Simulation summary

| Crystal | Space group | System | Functional | Volume [Å3/atom] | measured |
|---|---|---|---|---|---|
| hexagonal Os2N | #194 | - | PBEsol | 11.2 | - |
| Fe4Pt5 | I4/mmm | - | r2SCAN+rVV10 | 14.0 | - |
| tetragonal CaCu2SiO4 | #121 | - | r2SCAN | 11.6 | - |
| tetragonal MoIrNiZn | #119 | - | PBEsol | 13.2 | - |
| In5AlSb6 | P3m1 | - | r2SCAN+SOC | 34.2 | - |
| cubic Ra2YMoO6 | #225 | - | HSE06 | 15.0 | - |
| monoclinic Sc4TiVNi6 | #12 | at 10 GPa | r2SCAN | 13.8 | - |
| Sn2Ge5Si | P3m1 | - | HSE06 | 25.5 | - |
| trigonal VMo2 | #164 | - | LAK | 15.5 | - |
| orthorhombic K2ZrO3 | #65 | - | WC | 15.7 | K2ZrO3 (Pnma): volume = 18.20 Å³/atom (diffraction) |
| tetragonal Ba2SrMgAg2 | #139 | - | PBEsol | 32.9 | - |
| hexagonal SrAgBi | #194 | - | PBEsol | 29.0 | volume = 29.10 Å³/atom (diffraction) |
| rock-salt SnSe | - | - | PET-OMAD-S (machine-learned potential) | 26.3 | volume = 27.27 Å³/atom (diffraction) |
| monoclinic LiHSe | #9 | -0.8% uniaxial strain along [001] | r2SCAN | 18.2 | - |
| trigonal In2Ga4As3Sb3 | #156 | - | PBEsol | 27.4 | - |
| SnZnS2 | R3m | -0.75% biaxial strain in the (0001) plane | LDA | 22.4 | - |